{"formula": "tin zinc oxide SnZnO2", "sg": "Pm", "case": "(010) surface plane, film 11.9 angstroms in thickness", "xc": "hybrid DFT (HSE06)", "computed direct gap E_g,dir [eV]": 2.111}
{"formula": "L-Mg2NF(001) surface", "case": "film 5.0 angstroms in thickness", "xc": "DFT (r2SCAN)", "computed direct gap E_g,dir [eV]": 2.142}
{"formula": "rock-salt KBr(001) surface", "sg": "Fm-3m", "case": "film 9.8 angstroms in thickness", "xc": "PBEsol+D3(BJ)", "computed direct gap E_g,dir [eV]": 4.904, "experiment": "bulk KBr (Fm-3m): band gap 7.4 eV"}
{"formula": "gallium aluminum arsenide Ga2AlAs3", "sg": "Cc", "case": "(010) surface plane, film 10.4 angstroms in thickness", "xc": "DFT (r2SCAN)", "computed direct gap E_g,dir [eV]": 1.648}
{"formula": "CdHg4Se2Te3", "sg": "I-4m2", "case": "(100) surface, 6.8 Å film", "xc": "DFT (r2SCAN)", "computed direct gap E_g,dir [eV]": 0.713}
{"formula": "SrS2", "sg": "C2/c", "xc": "DFT (PBEsol)", "computed direct gap E_g,dir [eV]": 1.264}
{"formula": "In2Ga2STe5(010) surface", "sg": "Cm", "case": "film 4.2 angstroms in thickness", "xc": "HISS", "computed direct gap E_g,dir [eV]": 2.322}
{"formula": "potassium barium antimonide KBaSb", "sg": "F-43m", "xc": "DFT (r2SCAN)", "computed direct gap E_g,dir [eV]": 1.617}
{"formula": "In3Ga2P3Sb2(010) surface", "sg": "Cm", "case": "film 4.2 angstroms in thickness", "xc": "HISS", "computed direct gap E_g,dir [eV]": 2.522}
{"formula": "Zn2AlNO2(100) surface", "sg": "Cmc21", "case": "film 4.7 angstroms in thickness", "xc": "N12-SX", "computed direct gap E_g,dir [eV]": 3.551}
{"formula": "YInV2O8", "sg": "I-4m2", "case": "(100) surface, 3.5 Å film", "xc": "DFT (PBEsol)", "computed direct gap E_g,dir [eV]": 2.253}
{"formula": "Cd4ZnSTe4", "sg": "R3m", "xc": "hybrid DFT (HSE06)", "computed direct gap E_g,dir [eV]": 1.162}
{"formula": "Ag2CdGeS4", "sg": "I-42m", "xc": "hybrid DFT (HSE06)", "computed direct gap E_g,dir [eV]": 1.663, "experiment": "Ag2CdGeS4 (Pna21): band gap 2.32 eV (UV/vis/NIR diffuse reflectance)"}
{"formula": "potassium silver gold sulfide K2AgAuS2", "sg": "C2/m", "xc": "HISS", "computed direct gap E_g,dir [eV]": 3.749}
{"formula": "zinc zirconium fluoride Zn2ZrF8", "sg": "C2/m", "case": "(110) surface plane, film 11.2 angstroms in thickness", "xc": "hybrid DFT (HSE06)", "computed direct gap E_g,dir [eV]": 6.837}
{"formula": "indium tantalum oxide InTaO4", "sg": "Cmmm", "case": "(100) surface plane, film 10.1 angstroms in thickness", "xc": "hybrid DFT (HSE06)", "computed direct gap E_g,dir [eV]": 1.234}
{"formula": "MgPb3S2Se2(11-20) surface", "sg": "R3m", "case": "film 10.3 angstroms in thickness", "xc": "HISS+SOC", "computed direct gap E_g,dir [eV]": 0.927}
{"formula": "KLaS2", "sg": "R-3m", "xc": "TASK", "computed direct gap E_g,dir [eV]": 4.287}
{"formula": "Al2CO", "sg": "I-42d", "xc": "hybrid DFT (HSE06)", "computed direct gap E_g,dir [eV]": 3.295}
{"formula": "Cu2O", "sg": "Cmcm", "xc": "HSE12s", "computed direct gap E_g,dir [eV]": 2.711, "experiment": "Cu2O (Pn-3m): band gap 2.02 eV"}
{"formula": "CdZn4S4Se(100) surface", "sg": "I-4m2", "case": "film 5.8 angstroms in thickness", "xc": "hybrid DFT (HSE06)", "computed direct gap E_g,dir [eV]": 2.926}
{"formula": "barium calcium telluride BaCaTe4", "sg": "P4/nbm", "xc": "hybrid DFT (HSE06)", "computed direct gap E_g,dir [eV]": 1.517}
{"formula": "calcium magnesium oxide Ca2MgO3", "sg": "P-3m1", "case": "(11-20) surface plane, film 8.1 angstroms in thickness", "xc": "sX-LDA", "computed direct gap E_g,dir [eV]": 3.203}
{"formula": "barium molybdenum oxide Ba3MoO6", "sg": "C2/m", "case": "(010) surface plane, film 12.1 angstroms in thickness", "xc": "HISS", "remark": "doubtful: the cells may differ in a second way, such as a distortion that only some of them made, so their differences needn't come from the stated change", "computed direct gap E_g,dir [eV]": 4.479}
{"formula": "Rb2PdH4", "sg": "P42/mnm", "case": "(100) surface, 14.5 Å film", "xc": "DFT (r2SCAN)", "computed direct gap E_g,dir [eV]": 3.190}
{"formula": "IrSbS(100) surface", "sg": "Pca21", "case": "film 12.1 angstroms in thickness", "xc": "TASK", "computed direct gap E_g,dir [eV]": 0.714}
{"formula": "rubidium zinc germanide Rb2ZnGe", "sg": "Cmcm", "xc": "hybrid DFT (HSE06)", "computed direct gap E_g,dir [eV]": 0.872}
{"formula": "thallium indium iodide Tl4InI5", "case": "thin (010)-oriented layer, with a thickness of about 10 Å", "xc": "hybrid DFT (HSE06)", "computed direct gap E_g,dir [eV]": 2.507}
{"formula": "Ba5SSe4", "sg": "Immm", "xc": "HISS", "computed direct gap E_g,dir [eV]": 3.220, "direction-averaged hole mass m_h (harmonic mean) [m_e]": 0.525}
{"formula": "In4AlP2Sb3", "sg": "Imm2", "case": "(010) surface, 6.6 Å film", "xc": "hybrid DFT (HSE06)", "computed direct gap E_g,dir [eV]": 0.792}
{"formula": "Ge9C(11-20) surface", "sg": "R3m", "case": "film 7.8 angstroms in thickness", "xc": "hybrid DFT (HSE06)", "computed direct gap E_g,dir [eV]": 0.238}
{"formula": "CaO4Cl2", "sg": "Ccce", "xc": "rVV10", "computed direct gap E_g,dir [eV]": 2.307}